Computed values

At the DFT (r2SCAN) level, SiGeN2O(100) surface in P21 (t_film = 4.8 Å) shows a calculated band gap of 3.31 eV.
At the DFT (PBE) level, Li4GeSiS6(010) surface in Cm (t_film = 11.8 Å) shows a calculated band gap of 2.40 eV.
At the HSEsol level, InGaPAs in I212121 shows a calculated band gap of 0.99 eV.
At the vdW-DF2 level, TiIrO4(100) surface in I-4m2 (t_film = 7.7 Å) shows a calculated band gap of 0.00 eV.
At the HSE06@PBE level, SnSiC2 in P-4m2 shows a calculated band gap of 1.88 eV.
According to PBEsol0, PbGeCl4 in C2/m has a calculated band gap of 4.55 eV.
According to r2SCAN+rVV10, the (111) surface of Rb2SbCl6 in Fm-3m (17.5 Å film) has a calculated band gap of 0.00 eV.
According to PBE+D4, α-cristobalite-like carbon dioxide(001) surface (t_film = 5.6 Å) has a calculated band gap of 5.39 eV.
At the LAK level, a sheet of CdCl2 in R-3m (4 layers) shows a calculated band gap of 4.53 eV. Experiment gives bulk CdCl2 (R-3m) a band gap of 6.4 eV (single crystal, near-normal-incidence reflectance).
At the DFT (PBE) level, NiHg2CdPb2 in R-3m shows a calculated band gap of 0.00 eV.
According to DFT (PBE), SnSi3Ge3C in Cm has a calculated band gap of 0.00 eV.
According to DFT (PBE), InSc2Al2N5 in C2/m has a calculated band gap of 1.19 eV.
At the DFT (PBE) level, a thin (110)-oriented layer of Mn2PdNi (ca. 8 Å thick, in the ordered crystal's own setting, outermost Mn sites occupied by Cr) shows a calculated band gap of 0.00 eV.
According to DFT (PBE), Ga2PSb(110) surface in Pmn21 (t_film = 10.7 Å) has a calculated band gap of 0.88 eV.
According to HSE06@PBE, TlBiSeTe(11-20) surface in R3m (t_film = 4.4 Å) has a calculated band gap of 1.78 eV.
At the DFT (r2SCAN) level, ZrWSi in P-62m shows a calculated band gap of 0.00 eV.
At the PBE0@PBE level, Na4B2O5 in C2/c shows a calculated band gap of 6.17 eV.
According to DFT (PBE), a (110)-oriented surface of tetrataenite (NiFe) (t_film = 3.6 Å) has a calculated band gap of 0.00 eV.
At the DFT (PBE) level, a 2D form of ZrPtSe4 (remark: doubtful: so small a gap may close between the k-points) shows a calculated band gap of 0.05 eV.
According to hybrid DFT (HSE06), cadmium tetraphosphide (CdP4) in P21/c (remark: doubtful: the step to a band edge, which was taken from another method's bands, may not hold here) has a calculated band gap of 0.86 eV. In the lab, it shows a band gap of 0.91 eV.
According to HSE06@PBE, a (11-20)-oriented surface of trilithium antimonide (Li3Sb) in P63/mmc (t_film = 9.1 Å) has a calculated band gap of 1.22 eV. In the lab, Li3Sb (hexagonal, P63/mmc) shows a band gap of 1.0 eV (n-type).
At the hybrid DFT (HSE06) level, GST-225 (Ge2Sb2Te5) in Cm shows a calculated band gap of 0.00 eV. When Ge2Sb2Te5 (amorphous) is measured, the optical gap is 0.7 eV (optical absorption).
At the DFT (PBEsol) level, RuCo(11-20) surface in R-3m (t_film = 6.5 Å) (remark: not the ground state) shows a calculated band gap of 0.00 eV.
According to PBE+D3, a 2D form of Al2SeS in R3m (number of layers: 4) has a calculated band gap of 1.33 eV.